Calculated properties

crystal; symmetry; system; theory; remark; result; experiment
tetragonal YSc5Pd6(111); P4/mmm; -; r²SCAN; -; E_surf 1.32 J/m^2; -
HfZr4O; C2/c; (100) surface; r²SCAN; -; work function 3.57 eV; -
triclinic BiNbO4; P-1; -; HSE; -; calculated VBM–CBM gap 3.97 eV; band gap 3.36 eV (powder, diffuse reflectance)
rhombohedral Fe8Al3; R-3m; -; GGA-PBEsol; -; net magnetic moment μ 0.00 μB/atom; -
tetragonal ordered GaSb0.75As0.25; I-42m; -; G0W0 with spin-orbit coupling; -; calculated VBM–CBM gap 0.65 eV; GaSb0.75As0.25 (alloy, F-43m): band gap 0.68 eV (polycrystal, 300 K, optical)
tetragonal Zr2AuSb3(001); P-4m2; -; r²SCAN; -; E_surf 0.74 J/m^2; -
monoclinic Cs2Mn2C12O12·2H2O; P2_1/c; -; HSE; -; calculated direct band gap 3.70 eV; -
KAgPS3; C2/m; -; r²SCAN+rVV10; -; E_f -0.69 eV/atom; -
orthorhombic Th2HTe3; Ibam; -; r²SCAN; the magnetic order is undecided; "largest atom-resolved magnetic moment 0.16 μ_B; J_s 0.07 T; Fermi-level spin polarization magnitude 94 %"; -
Lu2RhAl4Si2; I4/mmm; -; r²SCAN; -; "modulus of elasticity in shear 65 GPa; Young's modulus of elasticity 162 GPa"; -
tetragonal NaLa20Ag3S32(312); I-4; -; r²SCAN; -; E_surf 0.66 J/m^2; -
tetragonal SrNiGa3; I4mm; -; r²SCAN; -; E_f -0.46 eV/atom; -
hexagonal CsNdS2; P6_3/mmc; -; r²SCAN+rVV10; -; E_f -2.14 eV/atom; -
orthorhombic Mn2Ga3; Cmmm; -; r²SCAN; -; "largest atom-resolved magnetic moment 3.32 μ_B; J_s 0.00 T; Fermi-level spin polarization magnitude 0.00 %; energy of the lowest non-ferromagnetic order relative to the ferromagnetic state -37 meV per magnetic atom"; -
rhombohedral Hf2VAl3; R-3m; -; GGA-PBEsol; -; "crystallographic density D_x 8.00 g/cc; signed distance to the hull of all other phases (positive above) -1 meV per atom; total density of states (TDOS) at E_F 0.42 per eV per atom"; -
tetragonal ordered Mg0.5Hg0.25Cd0.25Se; I-42m; -; r²SCAN; -; net magnetic moment μ 0.00 μB/atom; -